Computed values

| Compound | Symmetry | System | Theory | Remark | Result | lab value |
|---|---|---|---|---|---|---|
| KNiPuSe3 | P21/m | - | r2SCAN+rVV10 | - | E_form -1.28 eV/atom | - |
| Hf2 In3 Mg3 | Pmmm | - | DFT (r2SCAN) | - | reflectance at 450 nm 52 %; reflectance at 550 nm 58 %; reflectance at 633 nm 56 %; reflectance at 650 nm 56 % | - |
| Ir1 Mo2 Ti3 | Cmmm | - | DFT (r2SCAN) | - | elastic constant C44 63.3 GPa; elastic constant C55 45.0 GPa; elastic constant C66 92.4 GPa | - |
| Co1 Fe5 Ti6 | Cmmm | - | DFT (r2SCAN) | - | E_form -0.25 eV/atom | - |
| Au3 Mg9 Y1 | C2/m | - | DFT (r2SCAN) | - | elastic constant C11 110 GPa; elastic constant C12 41.2 GPa; elastic constant C13 40.1 GPa; elastic constant C22 88.0 GPa; elastic constant C23 53.3 GPa; elastic constant C33 95.4 GPa | - |
| Ca1 Co1 Ga3 | C2/m | - | DFT (r2SCAN) | - | Co NQCC (absolute value) 14.1 MHz; max. NQR freq. (Co) 2.96 MHz | - |
| Cu2 La2 Si1 Sn1 | P-6m2 | Sn-119 Moessbauer spectrometry | DFT (r2SCAN) | - | isomeric shift of Sn referred to CaSnO3 or SnO2 1.71 mm/s; nuclear quadrupole splitting of Sn 0.08 mm/s; zz component of the Sn electric-field-gradient tensor in its principal axis system -0.91 ×10²¹ V/m²; EFG asymmetry (Sn) 0.00 | - |
| MoCo2Rh | Cmcm | - | DFT (r2SCAN) | metallic, and in good metals electrons carry most of the heat | K/G 2.04; longitudinal speed of sound 6.20 km s⁻¹; transverse elastic wave velocity vt 3.38 km s⁻¹; average sound velocity 3.77 km s⁻¹; Debye temp. 483 K; κL,min 1.3 W/m·K | - |
| Na2NiMn2O6 | C2/m | - | r2SCAN+U | - | m*_DOS (electrons) 3.3 m_e; effective DOS Nc (T = 300 K) 1.5e+20 cm^-3; spacing of the two lowest conduction bands in the spin channel of the CBM 0.23 eV; absolute energy difference between the majority- and minority-spin conduction band edges 0.90 eV; hole mass 7.6 m_e; hole DOS effective mass 6.7 m_e | - |
| Cl6 Cs1 Na1 Sr2 | R3 | - | r2SCAN + spin-orbit coupling | - | valence-band spin splitting Δv 56 meV; linear-in-k valence-band spin-splitting parameter 0.26 eV Å; SOC-induced conduction-band spin splitting 0.00 meV | - |
| V2O5 | C2/m | - | DFT (r2SCAN) | - | average atomic basin volume of vanadium from Bader analysis 6.9 Å3; average atomic basin volume of oxygen from Bader analysis 14.7 Å3 | - |
| Bi1 Cl4 K1 | C2/c | - | r2SCAN+rVV10 | - | Bi NQCC (absolute value) 76.4 MHz; max. NQR freq. (Bi) 12.4 MHz | - |
| Au1 Br6 Os1 | C2/m | - | r2SCAN+rVV10 | - | Os–Br nearest-neighbor distance 2.43 Å; Au–Br nearest-neighbor distance 2.58 Å | - |
| C14 Laves phase Na2Ba | P63/mmc | - | DFT (r2SCAN) | - | imaginary part of the interband dielectric function at 0.5 eV 57; imaginary part of the interband dielectric function at 0.75 eV 45; imaginary part of the interband dielectric function at 1 eV 25; imaginary part of the interband dielectric function at 1.25 eV 16; imaginary part of the interband dielectric function at 1.5 eV 11; imaginary part of the interband dielectric function at 2 eV 4.1 | - |
| Al1 Ca1 Ir2 La1 | Imm2 | - | DFT (r2SCAN) | - | Ir–Al nearest-neighbor distance 2.52 Å; La–Ir nearest-neighbor distance 3.02 Å; Ca–Ir nearest-neighbor distance 3.07 Å | - |
| monoclinic lanthanum orthoniobate | - | - | hybrid DFT (HSE06) | - | calculated min. direct gap 5.43 eV; calculated fundamental gap including spin–orbit effects 5.37 eV | band gap 4.35 eV (monoclinic fergusonite, powder, UV-vis diffuse reflectance) |
| Ac2 Al1 Ga1 O6 | Fm-3m | - | DFT (r2SCAN) | - | m*_DOS (electrons) 0.73 m_e; effective DOS Nc (T = 300 K) 1.6e+19 cm^-3; energy separation between the two lowest conduction bands 0.00 eV; hole mass 1.4 m_e; hole DOS effective mass 13 m_e; effective density of states in the valence band at 300 K 1.1e+21 cm^-3 | - |
| O4 P1 Sn1 | C2/m | - | r2SCAN shifted to the HSE06 gap | - | index of refraction for b-polarized light (589 nm) 1.82; refractive index n at 16° from [100] (λ = 589 nm) 1.83; refractive index (589 nm, 14° from c) 1.89 | - |
| Zr2RuAl3 | R-3m | - | DFT (r2SCAN) | - | lightness (L*) 78; colour parameter a* 2; CIELAB yellow-blue coordinate b* 5; C*ab 6 | - |
| spinel manganese(II) chromite | - | - | r2SCAN+U | - | EFG asymmetry (O) 0.00; O NQCC (absolute value) 0.101 MHz; max. NQR freq. (O) 0.030 MHz | - |
| C9H8N2O | P-1 | - | r2SCAN+rVV10 | - | E(VB) − E(VB−1) 0.04 eV | - |
| kanonaite (MnAlSiO5) | - | - | r2SCAN+U | - | ⟨q_Bader⟩(Mn) 1.86 e; ⟨q_Bader⟩(Al) 2.60 e; ⟨q_Bader⟩(Si) 3.33 e; ⟨q_Bader⟩(O) -1.56 e | - |
| Ba4 Co4 La2 O15 Sr2 | Cc | - | r2SCAN+U | - | calculated min. direct gap 1.82 eV | - |
| B1 Ga1 H3 K1 O10 P2 | C2/c | - | hybrid DFT (HSE06) | - | calculated energy band gap 7.13 eV | - |
| Ba5 O15 Ta1 Ti4 | Cmmm | - | r2SCAN+U | - | plasma energy ħω_p 1.40 eV; Fermi-surface rms average of vF 3.38 ×10⁵ m/s; ρ0 × λ 87.1 ×10⁻¹⁶ Ω m²; lowest Drude plasma frequency 0.43 eV; highest plasma frequency ωp in any direction 1.77 eV; ρλ along the most favorable axis 52.7 ×10⁻¹⁶ Ω m² | - |
| Ge1 In4 | C2/m | - | DFT (r2SCAN) | - | 4p orbital population per Ge atom (occupied states) 2.4; germanium 4p band centre (filled states only, Fermi level at zero) -3.19 eV | - |
| Ba2AmS6 | P42/nmc | - | r2SCAN+rVV10 | - | hole eff. mass (ab plane) 0.73 m_e | - |
| Pd4 Ti3 Zn2 | C2/m | - | DFT (r2SCAN) | - | Ti 3d projected DOS at the Fermi level (states/eV per Ti atom) 0.96; Pd 4d projected DOS at the Fermi level (states/eV per Pd atom) 0.14; Zn 3d projected DOS at the Fermi level (states/eV per Zn atom) 0.009 | - |
| La2 O6 Rh1 Zn1 | R-3 | - | DFT (r2SCAN) | - | imaginary part of the interband dielectric function at 3 eV 1.8; imaginary part of the interband dielectric function at 5 eV 4.4 | - |
| La1 P1 Pd1 | P63/mmc | - | DFT (r2SCAN) | - | reflectance at 450 nm 40 %; reflectance at 550 nm 46 %; reflectance at 633 nm 50 %; reflectance at 650 nm 50 % | - |
| Cu5 Ni1 Sc6 | Cmmm | - | DFT (r2SCAN) | - | ħω_p (intraband, unscreened) 4.71 eV; smallest principal value of unscreened ħω_p 4.41 eV; lowest volume plasmon energy Ep 13.11 eV; quasi-static Q_LSPR (−ε1/ε2) at 633 nm 0.35; solar-weighted absorptance of an optically thick sample 39 %; visible light transmittance of a 10 nm film 52 % | - |
| Au4 La1 Pd8 | I4/mmm | - | DFT (r2SCAN) | - | average atomic basin volume of lanthanum from Bader analysis 20.9 Å3; average atomic basin volume of palladium from Bader analysis 17.1 Å3; average atomic basin volume of gold from Bader analysis 17.6 Å3 | - |